CuPt-ordered InGaAs₂ in #160 by GGA-PBEsol (remark: without LO-TO splitting) => maximum zone-center phonon frequency (no LO-TO splitting) 245 cm^-1
Cu3Cd3P4 in P-43m by PET-OMAD-S (machine-learned potential) => average volume per atom 18.2 A^3/atom
Hf3TiS8 in P-4m2, on the lattice of Hf3ZrS8 by GGA-PBE => harmonic mean of the directional hole effective masses 0.327 m0
B2 ZrCu by LDA => N(E) within ~0.2 eV of E_F 1.293 states/eV per atom, mean magnitude of the group velocity on the Fermi surface 3.215 10⁵ m/s
Zr₄Co₂In₅ in #10, biaxially strained by -1.5% in the (001) plane by PET-OMAD-S (machine-learned potential) => energy relative to the unstrained structure 4.615 meV per atom, direction-averaged in-plane stress σ_ip (positive for tension) -2.532 GPa
MgSiO3 in R32, -2.4% uniaxial strain along [1-100] by MACE-MPA-0+D3(BJ) (machine-learned potential) => average volume per atom 8.6 A^3/atom [experiment: unstrained MgSiO3 (Pbca): volume = 10.41 Å³/atom (diffraction)]
Ni₂GeSi in #31, biaxially strained by -1.5% in the (001) plane by WC (remark: doubtful) => N(E) within ~0.2 eV of E_F 0.330 states/eV per atom
Mo₃ReS₈ in #25, biaxially strained by -3% in the (010) plane by r2SCAN+D3(BJ) => average volume per atom 17.0 A^3/atom